Computed values

Crystal, Space group, Case, measured, Functional, Result
Cd3ZnSSe3(010) surface, "Cm, monoclinic", 4.2 Å thick film, -, WC, calculated band gap 2.63 eV
Rb2PtS2, "Immm, orthorhombic", -, "a = 3.64, b = 7.33, c = 9.87 Å (diffraction, on the paper's own axes)", DFT-PBE, cell parameter a 3.689 Å; unit-cell parameter b 7.376 Å; lattice parameter c 10.02 Å; crystal density 5.242 g/cm³; mean nearest-neighbour distance 2.809 Å; shortest interatomic distance d_min 2.394 Å